DFT results

According to HSE, orthorhombic Rb2Ag2ZrSe4 in C222, orthorhombic has a d_max from Se to its first coordination shell of 2.699 Å.

According to HSE, rhombohedral chromium diboride in R-3m, rhombohedral (ε_biax = +2.4% in the (10-10) plane) has a calculated bandgap energy of 0.0 eV. In experiments on unstrained CrB2 (P6/mmm), the band gap is 0 eV (a metal, no gap).

According to LAK, monoclinic nickel monosilicide in C2, monoclinic (remark: doubtful: it includes the strain energy of another functional's geometry) has a ΔEf of -0.1 eV/atom. Measurements on NiSi (Pnma) find a formation enthalpy of -85.3 kJ/mol (298 K).

According to HISS, orthorhombic TiNb in Pmm2, orthorhombic (remark: doubtful: it relaxed to a cell whose proportions differ from the given one's by over 8%) has a N(E) within ~0.2 eV of EF of 0.880 states/eV per atom.